[GGA-PBEsol] Ba4SbAsBr2 (space group I-4m2), on the lattice of Sr4SbAsBr2: B0 = 50 GPa
[GGA-PBEsol] 2H-ScCuO2 (space group P63/mmc), +0.75% uniaxial strain along [0001]: electron effective mass = 1.05 m_e
[GGA-PBEsol] orthorhombic Pb₃SeTe₂ (space group No. 65), external pressure of 6 GPa: average volume per atom = 25.8 Å3/atom
[r2SCAN meta-GGA] tetragonal TiCo₃Al₂ (space group No. 123) (remark: doubtful): polycrystalline shear modulus in the Voigt-Reuss-Hill approximation = 101.7 GPa, VRH Young's modulus = 256.4 GPa, elastic constant C11 = 276.1 GPa, elastic constant C12 = 133.0 GPa, elastic constant C13 = 128.8 GPa, elastic constant C33 = 274.8 GPa
[PET-MAD-S 1.6 (machine-learned potential)] rhombohedral Ir₂AgCu₃Al₂ (space group No. 160), (0001) in-plane biaxial strain of +1%: average volume per atom = 13.5 Å3/atom
[TPSS] trigonal Al₃SbAs₂ (space group No. 164), P-3m1 configuration, 17% heteroatomic pairs: near-Fermi-level density of states (DOS, window half-width ≈ 0.4 eV) = 0.314 states/eV per atom
[HSE06+D3] In3GaTe2Se2 (space group R3m), -2.4% biaxial strain in the (0001) plane: (0001) out-of-plane strain = 1.232 %
[r2SCAN meta-GGA] Si5Ge6C (space group Pm): average first-shell bond length around the Si site = 2.333 Å
[DFT-LDA] monoclinic Li₂CdSiS₂Se₂ (space group No. 9): theoretical electronic band gap = 1.89 eV
[CHGNet 0.3.0 (machine-learned potential)] reidite (zirconium orthosilicate) (space group No. 88), (110) in-plane biaxial strain of +0.75%: average volume per atom = 10.3 Å3/atom; vs lab value: unstrained ZrSiO4 (I41/a): volume = 10.09 Å³/atom (diffraction)
[HSE06 hybrid DFT] orthorhombic WPt₂Co (space group No. 63), external pressure of 6 GPa: near-Fermi-level density of states (DOS, window half-width ≈ 0.2 eV) = 0.406 states/eV per atom, spin polarization near the Fermi level = -7.05 %, largest atomic spin magnetic moment = 2.267 μ_B
[r2SCAN+D3(BJ)] monoclinic C₄Te₆ (space group No. 14), external pressure of 8 GPa (remark: without LO-TO splitting): highest Γ-point phonon frequency = 1440 cm^-1